First-principles data

According to MACE-MPA-0 (machine-learned potential), the point defect Ti_{Nb} (site 2 of 2) in orthorhombic ordered Ta0.25Nb0.75Al3 in Pmmm (1 in 6) has a ΔE_sub of 0.12 eV.
According to r2SCAN, the point defect Sb_{Te} (site 1 of 2) in monoclinic Mg2Cd2SeTe3 in C2 (8.33% Sb) has a computed width of the largest electronic gap close to EF of 1.484 eV and a computed E_LUMO − E_HOMO of 0.000 eV.
At the PBE+D3(BJ) level, a sheet of rhombohedral scandium sesquitelluride in R-3m (3 layers) (remark: doubtful: the gap is so narrow that the bands may be inverted) shows a hole effective mass (harmonic mean over directions) of 0.162 m0.
At the r2SCAN+rVV10 level, rutile osmium(IV) oxide(100) surface (4.5 Å film) (remark: doubtful: it includes the strain energy of another functional's geometry) shows an E_surf of 2.39 J/m^2.
According to HSE06@PBE, the point defect V_{Te}^{0} (site 1 of 5) in monoclinic Ge6SeTe5 in Cm (36-atom cell) has a computed width of the largest electronic gap close to EF of 0.425 eV and a computed E_LUMO − E_HOMO of 0.425 eV.
According to PBE, a neutral P vacancy in Al3PAs2 in Cc (36-atom cell, from the pure elements) (remark: doubtful: it includes the strain energy of another functional's geometry) has a formation energy of 3.98 eV.
At the PBEsol level, monoclinic ordered Ga0.5Al1.5S3 in Cm shows an a of 15.24 Å, a b-axis length of 3.597 Å, a c of 6.956 Å, a density ρ of 3.065 g/cm3, an average nearest-neighbor distance of 2.287 Å and a β (conventional cell) of 102.9 °.
According to PBEsol, the point defect Ga_{Al}^{0} in trigonal GaAlAsSb in P3m1 (36-atom cell, from the pure elements) has a formation energy of 0.21 eV.
According to MACE-MPA-0 (machine-learned potential), monoclinic CoPdSi2 in P2_1 has an atomic volume of 12.4 Å³/atom.
At the HSE06 level, the (001) surface of LiScO2 in P41212 (8.2 Å film) shows a computed lowest direct bandgap of 4.581 eV.
According to PBE+D3(BJ), a sheet of monoclinic NbWS4 in Pm (1 layer) has a cleavage energy of 0.61 J/m^2.
According to SevenNet-l3i5+D3(BJ) (machine-learned potential), rhombohedral Bi2AlGaO6 in R3 has a shear modulus (VRH average) of 68.32 GPa, an E_Hill of 174.9 GPa, a highest Γ-point phonon frequency of the simulation cell of 701.4 cm⁻¹, a formation energy referenced to the R3c phases of BiGaO3 and BiAlO3 of 6.247 meV atom⁻¹, a νH of 0.280 and a polycrystalline longitudinal sound velocity of 5.043 km/s.
At the RPBE level, orthorhombic ordered Hf0.5Zr0.5O2 in Pban shows a computed band gap of 4.35 eV.
At the WC level, cubic titanium(IV) carbide(001) surface (12.9 Å film) shows a density of states within about 0.2 eV of the Fermi energy of 0.136 states/eV per atom.
At the LDA level, a sheet of WS2 in P63/mmc (1 layer) shows a hole effective mass (harmonic mean over directions) of 0.419 m0.
At the PBE level, rhombohedral NiCu3(11-20) surface in R-3m (3.7 Å film) (remark: doubtful: it includes the strain energy of another functional's geometry) shows an E_surf of 2.12 J/m^2.
According to PBEsol, the point defect Ta_{V} in rock-salt vanadium(IV) carbide in Fm-3m (1 in 16) has a density of states within about 0.4 eV of the Fermi energy of 0.538 states/eV per atom.
At the rev-vdW-DF2 level, rhombohedral NbMoAl10 in R-3 shows a density of states within about 0.4 eV of the Fermi energy of 0.232 states/eV per atom.
In the lab, AlTaO4 (C2/m) shows a volume of 11.73 Å³/atom (diffraction). According to PBE, tetragonal aluminum orthotantalate in I4_1md has an atomic volume of 10.6 Å³/atom.
According to PBEsol+U, the point defect Cu_{Mg} in rock-salt magnesium monoxide (1 in 16) has a total magnetic moment per cell of 1 Bohr magnetons and a maximum atom-resolved spin moment of 0.540 Bohr magnetons.
According to PBEsol, monoclinic Rb2Mg8YLuSb8 in C2/m has a shear modulus (VRH average) of 25.66 GPa, an E_Hill of 63.82 GPa, a highest Γ-point phonon frequency of the simulation cell of 287.9 cm⁻¹, a formation energy referenced to the P2/m phases of RbMg4LuSb4 and RbMg4YSb4 of 0.226 meV atom⁻¹, a νH of 0.243 and a polycrystalline longitudinal sound velocity of 4.058 km/s.
According to PBE, the (110) surface of TlI in Fm-3m (10.1 Å film) has an average nearest-neighbor distance of 3.366 Å, an extent of the slab's atomic coordinates along the surface normal of 7.352 Å and a shortest interatomic contact of 3.354 Å.
According to optB88-vdW, the (010) surface of HfTiSi2 in Pmc21 (5.1 Å film) has a work function of 4.35 eV.
According to PBE, a sheet of Sn2AsBr in Pmn21 (2 layers) has a computed lowest direct bandgap of 0.923 eV.